Calculated properties

## tellurium tetrachloride (C2/c, No. 15)
DFT (r2SCAN) results
volume: 32 Å3/atom
experiment: volume 29.59 Å³/atom (173 K, diffraction)

## corundum-type titanium(III) oxide
rev-vdW-DF2 results
volume: 10 Å3/atom
experiment: volume 10.44 Å³/atom (diffraction)

## NbIr (P4/mmm)
r2SCAN+D3 results
volume: 16 Å3/atom
experiment: volume 15.67 Å³/atom (diffraction)

## Ru2Si3 (Pbcn)
r2SCAN+D4 results
volume: 14 Å3/atom
experiment: volume 13.45 Å³/atom (diffraction)

## Sc5Ga3 (P63/mcm, No. 193)
vdW-DF2 results
volume: 22 Å3/atom

## NdPt2 (Fd-3m, No. 227)
r2SCAN+D3 results
volume: 19 Å3/atom
experiment: volume 18.98 Å³/atom (diffraction)

## FeB-type YPt
r2SCAN+D4 results
volume: 22 Å3/atom

## Ba4Ge3S9Cl2 (P63, No. 173)
optB86b-vdW results
volume: 28 Å3/atom
experiment: volume 27.96 Å³/atom (293 K, diffraction)

## CrS (C2/c)
r2SCAN+D4 results
volume: 16 Å3/atom
experiment: CrS (P63/mmc): volume 14.81 Å³/atom (diffraction)

## B2 ScIr (Pm-3m, No. 221)
DFT (r2SCAN) results
volume: 17 Å3/atom
experiment: volume 16.48 Å³/atom (diffraction)

## CsAg5Te3 (P42/mnm, No. 136)
rVV10 results
volume: 28 Å3/atom
experiment: volume 27.51 Å³/atom (diffraction)

## ytterbium (Fm-3m, No. 225)
DFT (r2SCAN) results
volume: 35 Å3/atom
experiment: Yb (P63/mmc): volume 41.63 Å³/atom (diffraction)

## NaIn(TeO3)2 (Pbca)
r2SCAN+D4 results
volume: 15 Å3/atom
experiment: volume 14.96 Å³/atom (298 K, diffraction)

## NdIr2 (Fd-3m)
RPBE results
volume: 19 Å3/atom
experiment: volume 18.33 Å³/atom (diffraction)

## barium tetratitanate (Pmmn, No. 59)
HSEsol results
volume: 12 Å3/atom

## phenakite (beryllium silicate)
DFT (r2SCAN) results
volume: 9 Å3/atom
experiment: volume 8.82 Å³/atom (diffraction)

## CdCl2-type manganese chloride
B3LYP results
remark: it relaxed far from the starting structure
volume: 36 Å3/atom

## lead fluorobromide (P4/nmm, No. 129)
PBE0 results
volume: 23 Å3/atom
experiment: volume 22.10 Å³/atom (diffraction)

## bismuthinite (Bi2S3) (Pnma)
PET-OMat (a learned potential that was trained on PBE), at its own relaxed structure and not DFT's results
volume: 26 Å3/atom
experiment: volume 25.35 Å³/atom (diffraction)

## BaCuB2O5 (C2)
B3LYP results
volume: 14 Å3/atom
experiment: volume 13.04 Å³/atom (diffraction)

## α-Fe2O3 (R-3c)
rev-vdW-DF2 results
volume: 10 Å3/atom
experiment: volume 10.06 Å³/atom (diffraction)

## ErPt2 (Fd-3m)
PBE0 results
volume: 18 Å3/atom
experiment: volume 18.11 Å³/atom (diffraction)

## 2MC-Sb5O7I
r2SCAN+rVV10 results
volume: 19 Å3/atom
experiment: volume 19.20 Å³/atom (diffraction)

## ErPdBi (F-43m, No. 216)
DFT-PBEsol results
volume: 24 Å3/atom

## antifluorite magnesium stannide (Fm-3m, No. 225)
RPBE results
volume: 27 Å3/atom
experiment: volume 25.80 Å³/atom (diffraction)

## alpha-Ce3Al
RPBE results
volume: 27 Å3/atom
experiment: volume 29.27 Å³/atom (diffraction)

## indium(I) bromide (Cmcm, No. 63)
hybrid DFT (HSE06) results
volume: 34 Å3/atom
experiment: volume 32.67 Å³/atom (diffraction)

## barium manganese fluoride (Cmc21, No. 36)
SCAN results
volume: 16 Å3/atom
experiment: volume 15.93 Å³/atom (255 K, diffraction)

## H4B2O4 (P21/c)
DFT (r2SCAN) results
volume: 9 Å3/atom
experiment: volume 8.98 Å³/atom (273 K, diffraction)

## Ta4AlC3 MAX phase
DFT-PBE results
volume: 13 Å3/atom
experiment: volume 12.64 Å³/atom (293 K, diffraction)

## CdI2-type magnesium iodide
PET-MAD (a learned potential that was trained on r2SCAN), at its own relaxed structure and not DFT's results
volume: 36 Å3/atom
experiment: volume 34.18 Å³/atom (150 K, diffraction)

## Ba3Bi2TeO9 (P-3c1)
DFT (LDA) results
volume: 16 Å3/atom
experiment: volume 16.41 Å³/atom (diffraction)